First-principles data

| Formula | Space group | Case | Functional | Remark | Result | experiment |
|---|---|---|---|---|---|---|
| Ru3OsTe4Se4 | C2/m | +1.5% uniaxial strain along [100] | r2SCAN meta-GGA | - | longest Os bond length in the first coordination shell 2.612 Å; mean ε_trans -0.387 % | - |
| Sn2GeSe6 | R-3 | - | rev-vdW-DF2 | - | formation energy from the elements -0.26 eV per atom | - |
| Cs3LuF6 | Fm-3m | - | MS2 | doubtful: it includes the strain energy of another functional's geometry | formation energy from the elements -3.27 eV per atom | - |
| MnFe3Pd3Ni | Pmm2 | +2.4% biaxial strain in the (001) plane, other dimensions held | DFT (PBEsol) | doubtful: the average over energy may be far from the value at the Fermi level itself, and can even change the other way | density of electronic states g(E) within roughly 0.2 eV on either side of the Fermi level 0.712 states/eV per atom | - |
| SrMoCO2 | P4/mmm | - | RPA@r²SCAN | - | formation energy from the elements -1.33 eV per atom | - |
| CoReAs2 | P6_3/mmc | - | MACE-MPA-0 (machine-learned potential) | - | formation energy from the elements 0.03 eV per atom | - |
| CuPdSn2S6 | Cm | - | optB88-vdW | doubtful: the run may have ended in a false, metastable or unconverged electronic or spin state | net magnetization 0.00 μ_B/atom | - |
| C5H6N2O4 | P-1 | at 6 GPa | rVV10 | - | calculated energy gap 2.97 eV | - |
| KZn4Bi3 | P4/mmm | - | PET-OMat-S (machine-learned potential) | - | minimum optical phonon frequency ω_min at the Γ point (imaginary modes negative) -40.76 cm⁻¹ | - |
| SrHfSn2O6 | F-43m | - | r²SCAN+rVV10 | - | average volume per atom 13.6 Å3/atom | - |
| Rh4Zn3P | I4/mmm | - | PBEsol+DMFT | - | largest paramagnetic-state d-shell local moment at long times 0.000 μ_B; max. d-shell μ_inst 1.110 μ_B; QP mass enhancement 1.099 | - |
| Sc2FeIr2CoAl2 | P-4m2 | - | r2SCAN meta-GGA | - | net magnetization 0.29 μ_B/atom | - |
| MgNa2SnSe4 | I-4 | - | PET-MAD-S 1.6 (machine-learned potential) | - | average volume per atom 29.6 Å3/atom | - |
| CoGa2 | P4/mmm | - | HSE06 hybrid DFT | - | calculated energy gap 0.00 eV | - |
| IrNi3Co6Al2 | P3m1 | - | DFT (PBEsol) | - | average volume per atom 11.2 Å3/atom | - |
| Mg4NiRhCo2Sb4 | I222 | - | DFT (PBEsol) | - | average volume per atom 18.2 Å3/atom | - |
| P2S3 | Pnma | - | rev-vdW-DF2 | - | calculated minimum direct band gap 0.888 eV | - |
| Ti2Nb2CrN5 | R-3m | R-3m order with 14% unlike pairs | HSE06 hybrid DFT | - | highest spin magnetic moment among all atomic sites 2.428 μ_B | - |
| KBaMo6S6 | P-6 | - | r²SCAN+SOC | - | density of electronic states g(E) within roughly 0.4 eV on either side of the Fermi level 0.335 states/eV per atom | - |
| AgAuCl4 | C2/m | - | PET-OMAD-S+D3(BJ) (machine-learned potential) | - | average volume per atom 23.6 Å3/atom | AgAuCl4 (C2/c): volume = 24.88 Å³/atom (diffraction) |
| chalcopyrite CdGeP2 | I-42d | +2.4% biaxial strain in the (110) plane, other dimensions held | HLE17 | - | calculated minimum direct band gap 0.822 eV | unstrained CdGeP2 (chalcopyrite, I-42d): band gap = 1.8 eV (298 K) |
| BaAu2SiSe4 | I222 | - | MS0 | - | harmonic average of the effective mass of holes over crystal directions 0.507 m₀ | - |
| Au7Ag2 | P-31m | - | SevenNet-l3i5 (machine-learned potential) | - | average volume per atom 18.1 Å3/atom | - |
| Ca2MoAgO6 | C2/m | - | MACE-MPA-0 (machine-learned potential) | - | average volume per atom 13.7 Å3/atom | - |